DFT results

Formula & Symmetry & System & experimental value & Functional & Remark & Result \\
\hline
monoclinic lanthanum lutetium oxide (LaLuO₃) & C2/m, monoclinic & - & - & MACE-MPA-0 (machine-learned potential) & without LO-TO splitting & highest zone-center phonon 532 cm⁻¹ \\
hexagonal LiCr₃Fe₃P₄ & P-6m2, hexagonal & - & - & DFT-PBE & - & volume 12 Å³ per atom \\
orthorhombic copper gallium oxide (CuGaO₂) & Cmc2₁, orthorhombic & (001)-plane biaxial strain: +1.5% & unstrained CuGaO2 (R-3m): volume 11.32 Å³/atom (diffraction) & rev-vdW-DF2 & - & volume 12 Å³ per atom \\
BiSb₃Se₂Te₄ & - & 2D sheet, uniaxially strained in-plane by +1.6%, normal to a shortest lattice vector & - & r2SCAN+rVV10 & - & theoretical band gap 0.8 eV \\
monoclinic Zr₅CN₄ & C2/m, monoclinic & +3% biaxial (100) strain at constant perpendicular cell length & - & DFT-r2SCAN & doubtful & energy relative to the unstrained cell 38.59 meV/atom \\
trigonal ReVAsP & P3m1, trigonal & under an applied pressure of 1.5 GPa & - & DFT-r2SCAN & - & density of states within about 0.2 eV of the Fermi level 0.593 states/eV per atom; mean Fermi velocity 3.849 10⁵ m/s \\
rhombohedral LiSnTeSe & R3m, rhombohedral & - & - & DFT-PBE & - & density 5.468 g/cm³; mean distance to the nearest neighbour 2.862 Å; lattice constant a 4.132 Å; lattice constant c 20.47 Å; mean distance from the Li site to its 6 nearest neighbours 2.892 Å \\
orthorhombic Ba₃SrSi₈ & Cmmm, orthorhombic & - & - & DFT-PBE & - & density of states within about 0.4 eV of the Fermi level 0.485 states/eV per atom \\
trigonal MgGe₂SnTe₅ & P3m1, trigonal & - & - & DFT-PBE & - & density of states within about 0.2 eV of the Fermi level 0.614 states/eV per atom \\
hexagonal tungsten disulphide (WS₂) & P6₃/mmc, hexagonal & (0001)-plane biaxial strain: -2% & unstrained WS2 (P63/mmc): smallest direct gap 1.98 eV (300 K, A exciton transition energy, exciton binding not added) & PBE+D3(BJ) & - & theoretical smallest direct gap 2.131 eV \\
rock-salt silver(I) fluoride & - & - & volume 14.89 Å³/atom (diffraction) & PET-MAD-S 1.6 (machine-learned potential) & - & volume 15 Å³ per atom \\
TaS2 & - & sheet, +0.8% biaxial strain in its plane & - & DFT (LDA) & - & work function 6.1 eV \\